Calculated properties

CdCS₃ (No. 167) / SevenNet-0+D3(BJ) (machine-learned potential) / polycrystalline shear modulus in the Voigt-Reuss-Hill approximation 11.78 GPa / E_Hill 33.01 GPa / elastic modulus C11 87.24 GPa / elastic modulus C12 60.03 GPa / elastic modulus C13 45.17 GPa / elastic modulus C33 54.01 GPa
Ni₃PdIn₂ (No. 187) / MACE-MPA-0 (machine-learned potential) / polycrystalline shear modulus in the Voigt-Reuss-Hill approximation 41.59 GPa / E_Hill 109.5 GPa / elastic modulus C11 172.7 GPa / elastic modulus C12 85.84 GPa / elastic modulus C13 49.66 GPa / elastic modulus C33 178.4 GPa
ZnHgSe2 (P3m1) / PET-OMat-S (machine-learned potential) / polycrystalline shear modulus in the Voigt-Reuss-Hill approximation 18.73 GPa / E_Hill 49.64 GPa / elastic modulus C11 70.01 GPa / elastic modulus C12 36.72 GPa / elastic modulus C13 30.73 GPa / elastic modulus C33 91.48 GPa
zinc-blende ZnS (No. 216) / DFT (PBEsol) / polycrystalline shear modulus in the Voigt-Reuss-Hill approximation 34.54 GPa / E_Hill 90.59 GPa / elastic modulus C11 107.8 GPa / elastic modulus C12 66.06 GPa / elastic modulus C44 48.40 GPa; vs lab value: shear modulus 33 GPa (cubic, 293 K, polycrystal average from single-crystal data), Young's modulus 74.5 GPa (Cleartran grade), C11 102 GPa (sphalerite, single crystal, 298 K), C12 66.6 GPa (zincblende), C44 46.1 GPa (cubic, 293 K)
delta-HAlO₂ (No. 31), -1.5% (001) biaxial strain / DFT (PBEsol) / polycrystalline shear modulus in the Voigt-Reuss-Hill approximation 162.1 GPa / E_Hill 382.6 GPa / strain-induced change in total energy 4.692 meV/atom / average in-plane normal stress (+ tensile, − compressive) -7.158 GPa / Poisson's ratio (Hill) 0.180; vs lab value: unstrained HAlO2 (Pmn21): shear modulus 145.2 GPa (single crystal, Brillouin scattering)
tetragonal LiBO₂, -0.75% (001) biaxial strain / DFT (PBEsol) / polycrystalline shear modulus in the Voigt-Reuss-Hill approximation 114.5 GPa / E_Hill 280.7 GPa / elastic modulus C11 329.7 GPa / elastic modulus C12 51.04 GPa / elastic modulus C13 134.7 GPa
B₂NP (No. 156) / PET-OMAD-S (machine-learned potential) / polycrystalline shear modulus in the Voigt-Reuss-Hill approximation 160.9 GPa / E_Hill 385.8 GPa / elastic modulus C11 378.0 GPa / elastic modulus C12 81.39 GPa / elastic modulus C13 111.0 GPa / elastic modulus C33 615.3 GPa
KScO₂ (No. 166) / BLYP / polycrystalline shear modulus in the Voigt-Reuss-Hill approximation 62.53 GPa / E_Hill 154.3 GPa / elastic modulus C11 210.3 GPa / elastic modulus C12 59.25 GPa / elastic modulus C13 36.48 GPa
rock-salt RbF / DFT (PBE) / polycrystalline shear modulus in the Voigt-Reuss-Hill approximation 13.33 GPa / E_Hill 34.01 GPa / elastic modulus C11 50.53 GPa / elastic modulus C12 12.61 GPa / elastic modulus C44 10.50 GPa / Poisson's ratio (Hill) 0.276; vs lab value: shear modulus 12.74 GPa (rock salt, single crystal, 300 K, Hill average from single-crystal constants, ultrasonic pulse), Young's modulus 33.35 GPa (NaCl structure, polycrystal, 298 K, Voigt-Reuss-Hill average of single-crystal constants, from single-crystal elastic constants), C11 55.2 GPa (NaCl type, single crystal, 298 K), C12 14 GPa (295 K), C44 9.3 GPa (NaCl type, single crystal, 298 K), Poisson's ratio 0.276 (298.15 K)
WZ InP / DFT (PBEsol) / polycrystalline shear modulus in the Voigt-Reuss-Hill approximation 31.91 GPa / E_Hill 82.55 GPa / elastic modulus C11 112.9 GPa / elastic modulus C12 48.92 GPa / elastic modulus C13 36.59 GPa; vs lab value: InP (F-43m): shear modulus 34 GPa, Young's modulus 86 GPa
fluorite-type BaF₂, 8 GPa / DFT (PBEsol) / polycrystalline shear modulus in the Voigt-Reuss-Hill approximation 25.89 GPa / E_Hill 71.45 GPa / elastic modulus C11 129.8 GPa / elastic modulus C12 83.57 GPa / elastic modulus C44 27.92 GPa; vs lab value: BaF2 (Fm-3m) at ambient pressure: Young's modulus 65.6 GPa, C44 25.7 GPa (298 K, adiabatic); BaF2 (cubic, Fm-3m) at ambient pressure: C12 42.82 GPa (single crystal, 195 K); BaF2 (fluorite, Fm-3m) at ambient pressure: shear modulus 25.1 GPa, C11 89.48 GPa (single crystal, 295 K, adiabatic)
TlBiTe₂ (No. 12) / DFT (PBEsol) / polycrystalline shear modulus in the Voigt-Reuss-Hill approximation 20.93 GPa / E_Hill 52.35 GPa / maximum zone-centre vibrational frequency of the computational cell 115.0 cm^-1 / Poisson's ratio (Hill) 0.251 / longitudinal sound velocity vl (polycrystalline) 2.766 km s⁻¹ / transverse wave speed cT in a polycrystalline solid 1.596 km s⁻¹
Sr2Ge (Pnma) / DFT (PBEsol) / polycrystalline shear modulus in the Voigt-Reuss-Hill approximation 17.29 GPa / E_Hill 43.40 GPa / Poisson's ratio (Hill) 0.255 / longitudinal sound velocity vl (polycrystalline) 3.532 km s⁻¹ / transverse wave speed cT in a polycrystalline solid 2.025 km s⁻¹
antifluorite Na₂Se, +1% (001) biaxial strain / DFT (PBEsol) / polycrystalline shear modulus in the Voigt-Reuss-Hill approximation 14.97 GPa / E_Hill 37.11 GPa / strain-induced change in total energy 0.806 meV/atom / average in-plane normal stress (+ tensile, − compressive) 0.503 GPa / Poisson's ratio (Hill) 0.239
TiCuAl (No. 216) / DFT (r2SCAN) / polycrystalline shear modulus in the Voigt-Reuss-Hill approximation 62.59 GPa / E_Hill 159.8 GPa / elastic modulus C11 198.7 GPa / elastic modulus C12 79.40 GPa / elastic modulus C44 64.62 GPa / Poisson's ratio (Hill) 0.277
tetragonal SrMoO₄ / PET-OMAD-S (machine-learned potential) / polycrystalline shear modulus in the Voigt-Reuss-Hill approximation 32.40 GPa / E_Hill 84.08 GPa / elastic modulus C11 115.9 GPa / elastic modulus C12 60.46 GPa / elastic modulus C13 43.88 GPa / elastic modulus C33 100.1 GPa; vs lab value: shear modulus 36.37 GPa (298 K, Hill average from single-crystal elastic constants, ultrasonic pulse), Young's modulus 87 GPa, C11 119 GPa (tetragonal, single crystal, 298 K), C12 62 GPa (tetragonal, single crystal, 298 K), C13 48 GPa (tetragonal, single crystal, 298 K), C33 104.2 GPa (tetragonal)
NbRuRhAl (P4mm) / PET-OMat-S (machine-learned potential) / polycrystalline shear modulus in the Voigt-Reuss-Hill approximation 72.31 GPa / E_Hill 194.1 GPa / elastic modulus C11 276.2 GPa / elastic modulus C12 152.4 GPa / elastic modulus C13 180.8 GPa / elastic modulus C33 271.3 GPa
L10 PdPt / PET-OMAD-S (machine-learned potential) / polycrystalline shear modulus in the Voigt-Reuss-Hill approximation 55.88 GPa / E_Hill 155.5 GPa / maximum zone-centre vibrational frequency of the computational cell 223.5 cm^-1 / ΔH_mix from the Fm3̄m end members Pd and Pt -41.78 meV/atom / Poisson's ratio (Hill) 0.391 / longitudinal sound velocity vl (polycrystalline) 4.284 km s⁻¹
Hg4TeS3 (P-43m) / PET-OMAD-S (machine-learned potential) / polycrystalline shear modulus in the Voigt-Reuss-Hill approximation 14.02 GPa / E_Hill 38.62 GPa / maximum zone-centre vibrational frequency of the computational cell 246.6 cm^-1 / mixing enthalpy with respect to F4̄3m HgTe and F4̄3m HgS 22.64 meV/atom / Poisson's ratio (Hill) 0.377 / longitudinal sound velocity vl (polycrystalline) 3.029 km s⁻¹
stishovite (SiO₂) (No. 136), 16 GPa / PET-OMAD-S (machine-learned potential) / polycrystalline shear modulus in the Voigt-Reuss-Hill approximation 226.6 GPa / E_Hill 561.4 GPa / elastic modulus C11 499.2 GPa / elastic modulus C12 293.5 GPa / elastic modulus C13 224.7 GPa / elastic modulus C33 770.6 GPa; vs lab value: SiO2 (P42/mnm) at ambient pressure: C12 199 GPa (single crystal, Brillouin scattering); SiO2 (stishovite (rutile structure), P42/mnm) at ambient pressure: C11 453 GPa (298 K), C13 203 GPa (298 K), C33 776 GPa (298 K); SiO2 (stishovite, P42/mnm): Young's modulus 536.16 GPa (298 K, isotropic aggregate average from single-crystal elastic constants); SiO2 (stishovite, P42/mnm) at ambient pressure: shear modulus 220 GPa (298 K, Voigt-Reuss-Hill average)
B3 AlSb, uniaxial strain ε = -3% along [110] / DFT (PBEsol) / polycrystalline shear modulus in the Voigt-Reuss-Hill approximation 29.12 GPa / E_Hill 74.75 GPa / strain-induced change in total energy 6.842 meV/atom / uniaxial stress (tension positive) -2.475 GPa / Poisson's ratio (Hill) 0.283; vs lab value: unstrained AlSb (F-43m): shear modulus 32.5 GPa (isotropic average), Young's modulus 83 GPa (polycrystal, 298 K); unstrained AlSb (zincblende, F-43m): Poisson's ratio 0.33
AlB₂N₂P (No. 119) / PET-MAD-S 1.6 (machine-learned potential) / polycrystalline shear modulus in the Voigt-Reuss-Hill approximation 160.3 GPa / E_Hill 382.1 GPa / elastic modulus C11 430.2 GPa / elastic modulus C12 28.56 GPa / elastic modulus C13 134.7 GPa / elastic modulus C33 417.7 GPa
beta-HgS, 1 GPa / DFT (PBEsol) / polycrystalline shear modulus in the Voigt-Reuss-Hill approximation 15.01 GPa / E_Hill 41.83 GPa / elastic modulus C11 75.39 GPa / elastic modulus C12 60.03 GPa / elastic modulus C44 23.46 GPa / Poisson's ratio (Hill) 0.393; vs lab value: HgS (cubic, F-43m) at ambient pressure: C11 81.3 GPa, C44 26.4 GPa; HgS (β, F-43m) at ambient pressure: C12 62.2 GPa (300 K)
Li₂SiO₃ (No. 36) / PET-OMAD-S (machine-learned potential) / polycrystalline shear modulus in the Voigt-Reuss-Hill approximation 50.84 GPa / E_Hill 124.9 GPa / Poisson's ratio (Hill) 0.228 / longitudinal sound velocity vl (polycrystalline) 7.545 km s⁻¹ / transverse wave speed cT in a polycrystalline solid 4.476 km s⁻¹ / Debye temperature derived from elastic moduli 689.4 K
AlBN2 (R3m) / PET-OMAD-S (machine-learned potential) / polycrystalline shear modulus in the Voigt-Reuss-Hill approximation 148.5 GPa / E_Hill 371.6 GPa / elastic modulus C11 428.6 GPa / elastic modulus C12 169.0 GPa / elastic modulus C13 103.1 GPa / elastic modulus C33 649.8 GPa
LuS (No. 225), fixed LaS cell / MACE-MPA-0 (machine-learned potential) / polycrystalline shear modulus in the Voigt-Reuss-Hill approximation 12.56 GPa / E_Hill 32.53 GPa / elastic modulus C11 51.50 GPa / elastic modulus C12 13.85 GPa / elastic modulus C44 9.53 GPa / Poisson's ratio (Hill) 0.295
defect chalcopyrite HgAl₂Te₄ / DFT (PBEsol) / polycrystalline shear modulus in the Voigt-Reuss-Hill approximation 17.39 GPa / E_Hill 43.82 GPa / elastic modulus C11 44.88 GPa / elastic modulus C12 19.40 GPa / elastic modulus C13 25.02 GPa
hexagonal TaB₂ / PET-OMAD-S (machine-learned potential) / polycrystalline shear modulus in the Voigt-Reuss-Hill approximation 181.9 GPa / E_Hill 445.1 GPa / elastic modulus C11 521.4 GPa / elastic modulus C12 123.1 GPa / elastic modulus C13 190.3 GPa / elastic modulus C33 372.8 GPa; vs lab value: shear modulus 228 GPa (powder), Young's modulus 478 GPa (ceramic, 298 K, extrapolated to zero porosity)
rock-salt KCl, 4 GPa / PET-OMAD-S (machine-learned potential) / polycrystalline shear modulus in the Voigt-Reuss-Hill approximation 12.17 GPa / E_Hill 32.91 GPa / elastic modulus C11 88.92 GPa / elastic modulus C12 11.03 GPa / elastic modulus C44 4.06 GPa / Poisson's ratio (Hill) 0.352; vs lab value: KCl (Fm-3m) at ambient pressure: shear modulus 10 GPa, Young's modulus 24 GPa (single crystal, 298 K, forged), C11 38.8 GPa (single crystal); KCl (NaCl type, Fm-3m) at ambient pressure: C12 7.11 GPa (single crystal, 298 K, adiabatic); KCl (sylvite, Fm-3m) at ambient pressure: C44 6.27 GPa (single crystal, 298 K), Poisson's ratio 0.27
defect chalcopyrite ZnGa₂Se₄ (No. 82) / PET-OMAD-S (machine-learned potential) / polycrystalline shear modulus in the Voigt-Reuss-Hill approximation 26.92 GPa / E_Hill 66.19 GPa / elastic modulus C11 60.56 GPa / elastic modulus C12 27.43 GPa / elastic modulus C13 30.66 GPa / elastic modulus C33 69.90 GPa
BN (F-43m), +0.5% biaxial strain in the (001) plane / DFT (PBEsol) / polycrystalline shear modulus in the Voigt-Reuss-Hill approximation 382.9 GPa / E_Hill 857.0 GPa / strain-induced change in total energy 0.771 meV/atom / average in-plane normal stress (+ tensile, − compressive) 4.373 GPa / Poisson's ratio (Hill) 0.119; vs lab value: unstrained BN (F-43m): Young's modulus 909 GPa (single crystal); unstrained BN (cubic, F-43m): shear modulus 405 GPa (polycrystal, 298 K, binderless sintered, grain size 2-12 um), Poisson's ratio 0.15
Hf₃NbC₄ (No. 221) / PET-OMAD-S (machine-learned potential) / polycrystalline shear modulus in the Voigt-Reuss-Hill approximation 164.8 GPa / E_Hill 404.7 GPa / maximum zone-centre vibrational frequency of the computational cell 581.7 cm^-1 / mixing enthalpy with respect to Fm3̄m HfC and Fm3̄m NbC -27.52 meV/atom / Poisson's ratio (Hill) 0.228 / longitudinal sound velocity vl (polycrystalline) 6.291 km s⁻¹